DFT results

According to LDA, ZrNbN₂ [P3m1, trigonal] has a lattice parameter a of 3.283 angstrom, a volumetric mass density of 6.443 g cm⁻³, an average nearest-neighbor distance of 2.024 angstrom and a closest interatomic contact involving niobium of 1.978 angstrom. At the PBE level, Li₂BiNbO₆ [R3̄, rhombohedral] (2 GPa) shows a lattice parameter a of 5.238 angstrom, a lattice constant c of 14.38 angstrom, a volumetric mass density of 6.006 g cm⁻³ and an average nearest-neighbor distance of 1.970 angstrom. At the PBE level, Nb₄Pd₃P₈ [P4̄m2, tetragonal] (9 GPa) shows a lattice parameter a of 3.538 angstrom, a lattice constant c of 17.55 angstrom, a volumetric mass density of 7.098 g cm⁻³, an average nearest-neighbor distance of 2.477 angstrom, a shortest P–neighbor distance in the first coordination shell of 2.348 angstrom and a maximum first-shell bond length around phosphorus of 2.658 angstrom. At the PBEsol level, In₂GeSiO₇ [Cm, monoclinic] shows a lattice parameter a of 6.599 angstrom, a cell length b of 8.770 angstrom, a lattice constant c of 4.848 angstrom, a volumetric mass density of 5.352 g cm⁻³, an average nearest-neighbor distance of 1.763 angstrom and an angle between the a and c axes of the conventional cell of 102.0 degrees. At the rev-vdW-DF2 level, SnSiNSb [P3m1, trigonal] (4 GPa) shows a lattice parameter a of 3.661 angstrom, a lattice constant c of 7.768 angstrom, a volumetric mass density of 5.205 g cm⁻³, an average nearest-neighbor distance of 2.093 angstrom, a shortest Sn–neighbor distance in the first coordination shell of 2.341 angstrom and a maximum first-shell bond length around tin of 2.341 angstrom. In the lab, HfO2 (P21/c) shows a = 5.116, b = 5.172, c = 5.295 Å (on the paper's own axes) and a density of 10.108 g/cm³ (monoclinic, baddeleyite type, 298 K, X-ray density). At the PBEsol level, monoclinic hafnium oxide [P2₁/c, monoclinic] shows a lattice parameter a of 5.078 angstrom, a cell length b of 5.157 angstrom, a lattice constant c of 5.246 angstrom, a volumetric mass density of 10.32 g cm⁻³, an average nearest-neighbor distance of 2.065 angstrom and an angle between the a and c axes of the conventional cell of 99.64 degrees. According to PBEsol, NaLiMn₄S₈ [F4̄3m, cubic] has a lattice parameter a of 9.900 angstrom, a volumetric mass density of 3.465 g cm⁻³, an average nearest-neighbor distance of 2.336 angstrom, a shortest Na–neighbor distance in the first coordination shell of 2.468 angstrom and a maximum first-shell bond length around sodium of 2.468 angstrom. At the PBE level, YFe₄P₂ [P4₂/mnm, tetragonal] shows a lattice parameter a of 7.018 angstrom and a lattice constant c of 3.608 angstrom. Experimentally, Cs2Cu2TiSe4 (P42/mcm) at ambient pressure has a = 5.852, c = 14.234 Å (153 K, diffraction). At the PBEsol level, Cs₂Cu₂TiSe₄ [P4₂/mcm, tetragonal] (2 GPa) shows a lattice parameter a of 5.697 angstrom, a lattice constant c of 13.88 angstrom, a volumetric mass density of 5.577 g cm⁻³, an average nearest-neighbor distance of 2.653 angstrom, a shortest Cs–neighbor distance in the first coordination shell of 3.541 angstrom and a maximum first-shell bond length around cesium of 4.155 angstrom. According to PBE, Zr₃NbTi₄Si₈ [Pmm2, orthorhombic] has a lattice parameter a of 3.739 angstrom, a cell length b of 7.641 angstrom, a lattice constant c of 9.010 angstrom, a volumetric mass density of 5.050 g cm⁻³, an average nearest-neighbor distance of 2.644 angstrom and a shortest Zr–neighbor distance in the first coordination shell of 2.716 angstrom. At the r2SCAN level, Mo₂RuCo [P3m1, trigonal] shows a lattice parameter a of 2.727 angstrom, a lattice constant c of 8.776 angstrom, a volumetric mass density of 10.34 g cm⁻³ and an average nearest-neighbor distance of 2.615 angstrom. At the PBEsol level, GaAlN2 [P3m1] shows a lattice parameter a of 3.147 angstrom, a lattice constant c of 15.27 angstrom, a volumetric mass density of 4.745 g cm⁻³ and an average nearest-neighbor distance of 1.912 angstrom.